Computed values

According to optB88-vdW, Sb4O3S3 (space group C2) has a calculated smallest direct gap of 1.839 eV. At the PET-OMat-S (machine-learned potential) level, tetragonal CdO (space group P4_2/mnm) shows a volume of 18 Å³/atom. Experiment gives CdO (Fm-3m) a volume of 12.95 Å³/atom (diffraction). At the DFT (LDA) level, tetragonal Cu2YLaSb4 (space group P4mm) (+2.4% axial strain along [100] at fixed cross-section) shows a density of states within about 0.2 eV of the Fermi level of 0.320 states/eV per atom, an energy relative to the unstrained cell of 5.295 meV/atom and a uniaxial stress, positive in tension of 2.959 GPa. According to DFT-PBEsol, TaPt2Se4Te2 (space group C2/m) has a volume of 23 Å³/atom. At the DFT (r2SCAN) level, monoclinic Al5Ga3N8 (space group Pm) shows a static dielectric constant of 9. According to DFT-PBEsol, tetragonal LiInO (space group P4/mmm) has a formation energy of -1.2 eV/atom. At the SevenNet-0 (machine-learned potential) level, hexagonal GaInS3 (space group P6_3/mmc) (remark: without LO-TO splitting) shows a highest zone-center phonon of 304 cm-1. At the DFT-PBE level, orthorhombic Al4P3Sb (space group Amm2) shows a density of 2.914 g/cm³, a mean distance to the nearest neighbour of 2.423 Å, a lattice constant a of 4.016 Å, a lattice constant b of 8.049 Å, a lattice constant c of 11.38 Å and a mean distance from the Sb site to its 4 nearest neighbours of 2.591 Å. At the DFT (LDA) level, rhombohedral HfCs4GeCl12 (space group R-3m) (remark: doubtful: it includes the strain energy of another functional's geometry) shows a formation energy of -1.9 eV/atom. According to DFT-PBEsol, monoclinic RuZrSr2O6 (space group C2/m) (uniaxial strain ε = +3% along [100]) has a magnetic moment of 0.2 μB/atom. According to vdW-DF-cx, tetragonal Sn3Pb2BaO9 (space group P4/mmm) has a calculated smallest direct gap of 1.354 eV. According to DFT-PBEsol, trigonal ScGaN2 (space group P3m1) (using the GaAlN2 cell parameters) (remark: without LO-TO splitting) has a highest zone-center phonon of 753 cm-1. At the RPBE level, tetragonal AlTi (space group P4/nmm) (uniaxial strain ε = +1% along [110]) shows a density of states within about 0.2 eV of the Fermi level of 0.984 states/eV per atom and a uniaxial stress, positive in tension of 0.846 GPa. According to PET-OMat-S+D3(BJ) (machine-learned potential), monoclinic Al8Se5S3 (space group Cm) has a formation energy of -0.7 eV/atom. At the rSCAN level, Hf2SnGeO8 (space group Cmm2) shows a hole mass (harmonic mean over directions) of 1.807 m_e. According to DFT-PBEsol, AuAg (space group P63/mmc) has a formation energy of 0.2 eV/atom. Experiment gives Ag0.5Au0.5 (alloy, Fm-3m) a formation enthalpy of -0.0412 eV/atom (solid solution). At the DFT (r2SCAN) level, NaCl-type CsF shows a lattice constant a of 6.014 Å, a density of 4.638 g/cm³, a mean distance to the nearest neighbour of 3.007 Å, a shortest distance from Cs to its first shell of neighbours of 3.007 Å and a longest distance from Cs to its first shell of neighbours of 3.007 Å. Experiment gives it a = 6.02 Å (293 K) and a density of 4.64 g/cm³ (single crystal). According to HSE06@PBE, Mg3ZnO4 (space group Pm-3m) (+1.2% uniaxial strain along [111]) has a calculated smallest direct gap of 5.061 eV. According to r²SCAN+D3(BJ), tetragonal AlGa2PAs2 (space group I-4m2) (under biaxial strain of -1.2% in the (100) plane) has a volume of 21 Å³/atom. At the DFT (LDA) level, orthorhombic Ta3ZrSi4 (space group Pmm2) shows a density of states within about 0.2 eV of the Fermi level of 0.446 states/eV per atom. According to DFT-PBE, tetragonal AuNi7 (space group P4/mmm) has a lattice constant a of 5.158 Å, a lattice constant c of 3.551 Å, a density of 10.68 g/cm³, a mean distance to the nearest neighbour of 2.494 Å, a shortest distance from Ni to its first shell of neighbours of 2.450 Å and a longest distance from Ni to its first shell of neighbours of 2.708 Å. According to DFT-PBE, tetragonal AlGa2Sb3 (space group I-4m2) (under biaxial strain of -3% in the (001) plane) has a calculated smallest direct gap of 0.532 eV. At the DFT-PBE level, orthorhombic GeSiO4 (space group C222_1) (uniaxial strain ε = -1% along [001]) shows a hole mass (harmonic mean over directions) of 2.549 m_e. According to HSE06@PBE, Ruddlesden–Popper Ta2SrLi2O7 (space group I4/mmm) (uniaxial strain ε = -1.5% along [001]) has a calculated band gap of 4.0 eV. In experiments on unstrained Ta2SrLi2O7 (I4/mmm), the band gap is 3.9 eV (powder, diffuse reflectance).